DFT results

When Cd2SrBr6 [R-3, rhombohedral] is calculated with vdW-DF3-opt2, the total magnetic moment per atom is 0.00 Bohr magnetons per atom.
When AlSrLi3S4 [I222, orthorhombic] is calculated with PBE, the E_form is -1.43 eV/atom.
We ran r2SCAN on GdNbB4 [P6/mmm] and found that its average volume per atom is 10.6 Å3/atom.
When Rh6Ce2Ba [R-3m, rhombohedral] is calculated with PBE, the E_form is -0.51 eV/atom.
We ran r²SCAN+rVV10 on the (010) surface of TiOCl2 [Imm2] and found that its ionization potential (IP) is 7.91 eV.
When the (10-10) surface of Y5AgSn3 [P63/mcm] is calculated with r2SCAN, the work function Φ is 3.93 eV.
When a (10-12) slab of BiAgBa [P63/mmc, hexagonal] is calculated with PBE, the surface energy σ is 0.47 J m-2.
In experiments on Cu2BaS2 (Pnma), the volume is 19.51 Å³/atom (diffraction). When Cu2BaS2 [C2/m, monoclinic] is calculated with r2SCAN, the average volume per atom is 20.4 Å3/atom.
When a surface with F-Si-O-Si(NH)-H dimer units is calculated with r²SCAN ΔSCF with a full core hole, the shift of the oxygen 1s core level is -0.55 eV and the Si(2p) core-electron binding energy shift at the right atom is 1.37 eV.
When a (100) slab of antiperovskite InLa3O is calculated with PBE, the surface energy σ is 0.83 J m-2.
When Ni4AcCa [F-43m, cubic] is calculated with r2SCAN, the total magnetic moment per atom is 0.00 Bohr magnetons per atom.
We ran VASP (PBEsol with hybrid band edges) on Ge, doped with 10^17.9 cm⁻³ Ga, grown at 900 °C (remark: in holes, at the solubility limit) and found that its log₁₀(doping limit/cm⁻³) is 20.67.
We ran effective-mass theory with HSE06 parameters and dopant level on GaAs:Ge ([Ge] = 2×10¹³ cm⁻³, ε = +0.3%) and found that its dopant ionisation energy is 29.2 meV and its √⟨r²⟩ is 3.41 nm.
Experiment gives LaSb2 (Cmce) a formation enthalpy of -276 kJ/mol (300 K, direct-reaction isoperibol calorimetry). We ran r²SCAN+rVV10 on LaSb2 [I4/mmm] and found that its E_form is -0.84 eV/atom.
In experiments on PbI2 (P-3m1), the formation enthalpy is -175.5 kJ/mol (standard enthalpy quoted from a thermochemical table). We ran r²SCAN+rVV10 on PbI2 [P63/mmc] and found that its E_form is -0.65 eV/atom.
When half-Heusler SnCuMg is calculated with r2SCAN, the total magnetic moment per atom is 0.00 Bohr magnetons per atom.
When Zr4La2C5 [R-3m, rhombohedral] is calculated with r2SCAN, the total magnetic moment per atom is 0.00 Bohr magnetons per atom.
We ran our DFT code (PBEsol) on MoSe2: monolayer MoSe2 with 1 F, 2 Mo, 1 O and 2 H added, structure 844bbc and found that its E − E_initial is 0.06 eV.
When Li2SiO3 [Cmc21] is calculated with G0W0 from r²SCAN, the minimum direct G0W0 band gap (r2SCAN starting point) is 9.29 eV and the offset of the smallest direct gap above the band gap in G0W0 starting from r2SCAN is 0.36 eV.
We ran r2SCAN on BiRbO2 [C2/c, monoclinic] and found that its E_form is -1.46 eV/atom.
When ZnEuAsF [R-3m, rhombohedral] is calculated with r2SCAN, the crystallographic density Dx is 6.56 g/cm^3, the energy relative to competing phases is 36 meV/atom and the cohesive energy of the solid is 3.88 eV/atom.
When a (10-10) slab of Pd5Rb [P6/mmm, hexagonal] is calculated with PBE, the surface energy σ is 0.76 J m-2.
When a (10-11) slab of AlIr3La2 [R-3m, rhombohedral] is calculated with PBE, the surface energy σ is 1.30 J m-2.
When Al4ThPr2 [Immm, orthorhombic] is calculated with r2SCAN, the average volume per atom is 26.4 Å3/atom.